DFT results

Compound  Symmetry  System  Functional  Remark  Calculated direct band gap [eV]  measured
Pb$_2$SeTe  P2/m  (110) surface plane, 11.5 Å thin film  DFT-LDA  -  0.591  bulk PbSe0.5Te0.5 (alloy, Fm-3m): band gap 0.3 eV (300 K, optical gap)
AgNO$_3$  P2$_1$2$_1$2  (001) surface plane, 15.3 Å thin film  HSE06 hybrid DFT  -  4.050  -
Ag$_2$RbCl$_3$  -  (010)-cut slab, film thickness ~8 Å, plane indexed on the ordered lattice, Cu replacing the outermost Ag atoms  HSE06 hybrid DFT  -  2.354  -
KHSe$_3$  P$\bar{1}$  (100) surface plane, 12.6 Å thin film  HSE06 hybrid DFT  -  1.918  -
As2Se3  C2/m  sheet, 1 layer  PBEsol+D3  -  0.835  bulk As2Se3 (phase not stated): smallest direct gap 2.2 eV (single crystal, optical absorption and photoconduction)
TlAcSe$_2$  R$\bar{3}$m  (11$\bar{2}$0) surface plane, 4.5 Å thin film  sX-LDA  -  2.463  -
MgCd2ZnS4  R3m  (11-20) surface, 6.0 Å film  HSE06 hybrid DFT  -  3.198  -
GaIn$_2$Sc$_2$N$_5$  Immm  -  GGA-PBEsol  -  0.974  -
Sc2BiSbTe6  Pm  sheet, 1 layer  DFT-LDA  -  1.157  -
Sc3GeN  P4/mbm  (101) surface, 3.5 Å film  HSE06 hybrid DFT  -  0.440  -
PdLa$_2$O$_2$  I4/mmm  (100) surface plane, 7.9 Å thin film  GGA-PBEsol  -  0.500  -
La$_5$P$_4$As  Immm  (010) surface plane, 12.0 Å thin film  HSE06 hybrid DFT  -  0.169  -
ZnSrO$_2$  P3$_1$21  (10$\bar{1}$0) surface plane, 6.5 Å thin film  r2SCAN meta-GGA  -  2.477  ZnSrO2 (Pnma): band gap 3.95 eV (nanostructure, optical absorption edge)
GaBiTeO$_6$  P312  (11$\bar{2}$0) surface plane, 10.4 Å thin film  HSE06 hybrid DFT  -  3.711  bulk GaBiTeO6 (P312): band gap 3.49 eV (298 K, UV-vis diffuse reflectance)
SrHOI  Pnma  (010) surface plane, 10.5 Å thin film  TASK  doubtful: the result may have an error that comes from the set-up or the analysis  5.241  -
SnCdPb$_2$Te$_4$  P4mm  (110) surface plane, 6.3 Å thin film  HSE06 hybrid DFT  -  1.037  -
ScLiF$_4$  I4$_1$/a  (001) surface plane, 7.5 Å thin film  HSE12s  -  9.252  -
Pb$_6$S$_5$Te  P2/m  (110) surface plane, 11.0 Å thin film  HSEsol+SOC  -  0.876  -
VLaO$_4$  P4/nbm  (100) surface plane, 11.5 Å thin film  HISS  -  5.180  -
AgScP$_2$Se$_6$  P$\bar{3}$1c  -  HSE06+D3  -  2.634  -
SnCdRb$_2$Te$_4$  I$\bar{4}$2m  (100) surface plane, 8.8 Å thin film  HSE06 hybrid DFT  -  2.184  -
AlIrNbLi  F$\bar{4}$3m  -  HISS  -  1.897  -
wolframite-type TaGaO$_4$  -  -  DFT-LDA  -  3.517  -
tetragonal LuLiF$_4$  -  (001) surface plane, 10.5 Å thin film  HSE06 hybrid DFT  -  8.924  bulk LuLiF4 (scheelite, I41/a): band gap 11.0 eV